DFT results

At the PET-OMAD-S (machine-learned potential) level, ordered Sn0.25Ge0.125Si0.625 (space group Pmm2) shows a Hill-averaged shear modulus GH of 34.73 GPa and an aggregate Young's modulus Y (VRH) of 89.17 GPa. According to PET-OMat-S (machine-learned potential), Y2O3 (space group R-3c) (-2.4% biaxial strain in the (11-20) plane) has a volume per atom of 14 Å^3/atom. In experiments on unstrained Y2O3 (Ia-3), the volume is 14.81 Å³/atom (diffraction). At the DFT (r2SCAN) level, CaO3 (space group Pmm2) shows a density of electronic states g(E) within roughly 0.2 eV on either side of the Fermi level of 0.196 states/eV per atom and a mean magnitude of the group velocity on the Fermi surface of 8.159 10⁵ m/s. According to DFT-PBE, MgZnW2O8 (space group P2) (-2% biaxial strain in the (001) plane) (remark: doubtful) has a hole eff. mass (directional harmonic avg.) of 2.285 m_e. According to DFT-PBEsol, Gd2O2Se (space group P-3m1) (-0.75% uniaxial strain along [0001]) has a net magnetic moment μ of 2.8 Bohr magnetons per atom. According to DFT-PBEsol, CdInAlO4 (space group R3m) (-0.75% biaxial strain in the (0001) plane) has a unit cell dimension a of 3.296 Å, a c of 27.18 Å, a ρ_calc of 6.201 g/cm^3, an average distance from each atom to its closest neighbor of 1.996 Å, a shortest In–neighbor distance in the first coordination shell of 2.167 Å and a largest In–ligand distance in the first coordination shell of 2.205 Å. At the DFT-PBEsol level, stishovite-type BeF2 shows an average high-frequency dielectric constant of 2.329, a polarization-averaged long-wavelength refractive index of 1.526 and a refractive index difference ne − no of 0.016. As measured, BeF2 (phase not stated) has a refractive index of 1.328 (at 589 nm). According to PET-OMat-S (machine-learned potential), ordered Ta0.5Nb0.5N (space group C2/m) (+4.5% shear strain between [001] and [010]) has a strain energy per atom of 9.436 meV atom⁻¹ and a shear stress τ of 6.071 GPa. According to RPBE, NbWS2Se2 (space group P-6m2) (+2% biaxial strain in the (0001) plane) has a calculated Eg of 0.0 eV. According to DFT-PBE, HfLa2O6Pb (space group R-3) (at 1.5 GPa) has a calculated lowest direct band-gap energy E_dir of 2.573 eV. At the DFT-PBEsol level, GeSiO4 (space group Cmmm) (+2% uniaxial strain along [100]) shows a volume per atom of 9 Å^3/atom. At the rev-vdW-DF2 level, C4Ge2Sn3Zr3 (space group P3m1) shows a ΔHf of 0.2 eV per atom.